DFT results

PET-MAD-S 1.6 (machine-learned potential) gives rhombohedral YLiTe₂ (R3̄m, rhombohedral) an elastic stiffness c44 of 14.38 GPa, a Voigt-Reuss-Hill Poisson ratio ν_VRH of 0.252, a speed of sound (longitudinal, polycrystalline) of 3.427 km/s, an isotropic aggregate VS of 1.973 km/s and a Debye temperature (elastic) of 213.4 K.
MACE-MPA-0 (machine-learned potential) predicts that CdAg2SnTe4 (I-42m) (on the lattice of CuAg2SnTe4) (remark: without LO-TO splitting) has a highest phonon wavenumber at q = 0 (without LO–TO splitting) of 188 1/cm.
DFT (PBEsol) gives L10 NiFe (P4/mmm) a total magnetic moment per atom of 1.60 μB/atom. In experiments on NiFe (alloy, Fm-3m), the saturation moment per atom is 1.64 μB (magnetic induction).
DFT (r2SCAN) predicts that A15 PdV₃ has a Voigt-Reuss-Hill Poisson ratio ν_VRH of 0.317, a speed of sound (longitudinal, polycrystalline) of 6.495 km/s, an isotropic aggregate VS of 3.363 km/s and a Debye temperature (elastic) of 468.3 K.
HISS predicts that monoclinic TlWOI₂Br₂ (C2/m, monoclinic) has a D(E) averaged from about 0.4 eV below to about 0.4 eV above EF of 0.333 states/eV per atom.
PET-MAD-S 1.6 (machine-learned potential) predicts that tetragonal SnHgK₂Se₄ (I4̄2m, tetragonal) ((001)-plane biaxial strain: -1.5%) has a V/N of 28.3 Å³/atom. When unstrained SnHgK2Se4 (I-42m) is measured, the volume is 28.27 Å³/atom (diffraction).
RS-DDH gives tetragonal Ca₂SrBaAs₂O (I4mm, tetragonal) (same cell size and shape as BaSrCa₂Sb₂O) a computed band gap Eg of 1.80 eV.
DFT (PBEsol) predicts that monoclinic ZnAg₂Ca₂Sr (C2/m, monoclinic) has a D(E) averaged from about 0.4 eV below to about 0.4 eV above EF of 0.719 states/eV per atom, a polycrystalline shear modulus in the Voigt-Reuss-Hill approximation of 15.99 GPa, an E_VRH of 41.90 GPa, a highest Γ-point phonon frequency of the simulation cell of 180.6 1/cm, a mixing energy relative to Ca₃Ag₂Zn and Sr₃Ag₂Zn in the Cmmm structure of 14.13 meV per atom and a Voigt-Reuss-Hill Poisson ratio ν_VRH of 0.310.